Simulation summary

[LMBJ] Mg3In2O6 (space group R3m): mean electron mass = 0.55 m_e
[DFT-PBEsol] ScPt2Ag (space group P4/mmm): elastic Debye temperature = 312.5 K
[MS-PBEl] YCuO3 (space group R-3c): density of states within about 0.2 eV of the Fermi level = 0.226 states/eV per atom
[r²SCAN+D4] C2H6Hg2O6S2 (space group C2/c), at 1.5 GPa (remark: doubtful): hole mass (harmonic mean over directions) = 1.198 m_e
[PET-OMat-S (machine-learned potential)] CoPtCu5 (space group Cm), +2% (001) biaxial strain: volume = 12.6 Å³/atom
[HSE06+D3] rhombohedral Se (space group R-3) (remark: doubtful: two programs disagree under rev-vdW-DF2): calculated smallest direct gap = 2.640 eV; vs measured: Se (P3221): smallest direct gap 1.95 eV (at an unstated temperature)
[DFT-r2SCAN] Zr3Ta4C7 (space group R3m), -3% biaxial strain in the (0001) plane: density of states within about 0.4 eV of the Fermi level = 0.250 states/eV per atom, energy relative to the unstrained cell = 42.92 meV/atom, mean in-plane stress, positive in tension = -19.99 GPa
[DFT-PBEsol] FePdNi (space group Ama2): net moment = 1.26 μB/atom
[PET-OMat-S (machine-learned potential)] Nb2W3TiC6 (space group P4mm): energy of formation = -0.22 eV/atom
[SCAN] copper indium ditelluride (space group I-42d): energy of formation = -0.32 eV/atom; vs measured: formation enthalpy -107.1 kJ/mol
[HSE06+D3] selenium monosulfide (space group P1) (remark: doubtful: two programs disagree under rev-vdW-DF2): lattice constant a = 4.602 Å, lattice constant b = 4.652 Å
[DFT (LDA)] HfTaS2Se2 (space group P-3m1): calculated band gap = 0.00 eV
[DFT-PBEsol] ScIn3S6 (space group R32), R32 order with 38% unlike pairs: volume = 21.7 Å³/atom
[r²SCANh] Rb2PuO2Cl4 (space group C2/m), +2.4% (001) biaxial strain: calculated band gap = 2.51 eV
[OFR2] CoPdZrSi2 (space group F222): density of states within about 0.4 eV of the Fermi level = 0.620 states/eV per atom
[DFT-r2SCAN] Y3Cu4Ge4 (space group Immm), -1.5% uniaxial strain parallel to [001]: calculated band gap = 0.00 eV